Q: What does r²SCAN give for a (10-11)-oriented trigonal NiPt2Be3 surface (P-3m1, trigonal)?
A: The surface energy per unit area is 2.1 J/m².

Task: estimate the r2SCAN+rVV10 result for trigonal Bi16Te23 (P-3m1, trigonal).
Answer: crystallographic density Dx 7.66 g/cc, E_hull (compound itself excluded from the hull) 30 meV per atom, atomization energy per atom 2.76 eV/atom and total DOS at the Fermi energy 0.25 per eV per atom

Task: estimate the r2SCAN+rVV10 result for monoclinic CsLiGa2Te2Se2 (P21/m, monoclinic).
Answer: crystallographic density Dx 4.68 g/cc, E_hull (compound itself excluded from the hull) 61 meV per atom and atomization energy per atom 3.27 eV/atom

Q: What does r²SCAN give for Ti2B3 (Cmcm)?
A: The shear elastic modulus is 236 GPa and the Young's modulus E is 534 GPa.

Q: What does r²SCAN give for a (10-12)-oriented hexagonal Ti2AuO surface (P63/mmc, hexagonal)?
A: The work function Φ is 3.6 eV.

Task: estimate the r2SCAN+rVV10 result for orthorhombic In8Al8SbAs15 (P2221, orthorhombic).
Answer: crystallographic density Dx 4.83 g/cc, E_hull (compound itself excluded from the hull) 13 meV per atom and atomization energy per atom 3.58 eV/atom

Task: estimate the DD-r2SCANH result for orthorhombic Si3C3H4 (C2221, orthorhombic).
Answer: computed VBM–CBM gap 4.9 eV

Q: What does r2SCAN+U give for orthorhombic VAsO3 (Pnma, orthorhombic)?
A: The volume is 11 Å^3/atom.

Q: What does r²SCAN give for trigonal MgIr2O6 (P321, trigonal)?
A: The crystallographic density Dx is 9.14 g/cc, the E_hull (compound itself excluded from the hull) is 90 meV per atom, the atomization energy per atom is 4.93 eV/atom and the total DOS at the Fermi energy is 0.47 per eV per atom.

Q: What does r²SCAN give for rhombohedral K2HF (R-3m, rhombohedral)?
A: The stabilisation energy of the self-trapped hole relative to the delocalised hole is 0.99 eV and the STH level depth is 4.42 eV.

Q: What does HSE give for tetragonal LiAlSi2P4 (I-4, tetragonal)?
A: The computed VBM–CBM gap is 1.9 eV.

Task: estimate the r²SCAN result for monoclinic Ti2TaC3 (C2/m, monoclinic).
Answer: crystallographic density Dx 8.25 g/cc, E_hull (compound itself excluded from the hull) 14 meV per atom, atomization energy per atom 7.63 eV/atom and total DOS at the Fermi energy 0.26 per eV per atom

Task: estimate the HSE result for trigonal Mg6Ga2O9 (P-31m, trigonal).
Answer: volume 10 Å^3/atom

Q: What does band alignment (HSE06, as a correction to r2SCAN) give for a (1 2 1)-oriented orthorhombic NdGaO3 surface (against: InP) (remark: about 0.4 eV less on a face of like energy)?
A: The limiting energy barrier from InP at the lowest-energy facet with the HSE06 hybrid functional is 1.95 eV.

Task: estimate the r2SCAN+rVV10 result for triclinic CsZn4Ga5Se12 (P1, triclinic).
Answer: crystallographic density Dx 5.16 g/cc, E_hull (compound itself excluded from the hull) -8 meV per atom and atomization energy per atom 3.36 eV/atom

Q: What does r²SCAN give for tetragonal Cs2Zr11Al3Bi2 (I4/mmm, tetragonal)?
A: The volume is 30 Å^3/atom.

Q: What does r²SCAN give for monoclinic SrCaSiO4 (P21/c, monoclinic)?
A: The volume is 13 Å^3/atom.
Experimentally, SrCaSiO4 (Pna21) has a volume of 13.21 Å³/atom (diffraction).

Task: estimate the r2SCAN+rVV10 result for tetragonal Cd14SnTe16 (P-42m, tetragonal).
Answer: shear elastic modulus 13 GPa and Young's modulus E 36 GPa

Q: What does r²SCAN give for a (0001)-oriented hexagonal Ti6ZnAl surface (P-6m2, hexagonal)?
A: The surface energy per unit area is 1.9 J/m².

Q: What does HSE give for orthorhombic Y2Se3 (Pnma, orthorhombic)?
A: The computed minimum direct band gap is 1.20 eV and the computed SOC-corrected band gap is 1.06 eV.

Q: What does the study of doping limits (r2SCAN, against HSE06's band edges) give for monoclinic CuGaOS (P21/c, monoclinic)?
A: The EC − EF at the n-type doping limit is 0.51 eV and the p-type Fermi-level pinning energy above the valence-band maximum is -0.21 eV.

Q: What does HSE give for tetragonal CdZnF4 (I41/a, tetragonal)?
A: The computed VBM–CBM gap is 5.9 eV.

Q: What does r²SCAN give for V_O[0] in rhombohedral Mg3TeO6 (R-3, rhombohedral)?
A: The change in net spin moment caused by a single vacancy is 0.00 μ_B.

Q: What does r2SCAN+rVV10 give for Ba4NiO6 (R-3c)?
A: The crystallographic density Dx is 6.39 g/cc, the E_hull (compound itself excluded from the hull) is 52 meV per atom and the atomization energy per atom is 5.20 eV/atom.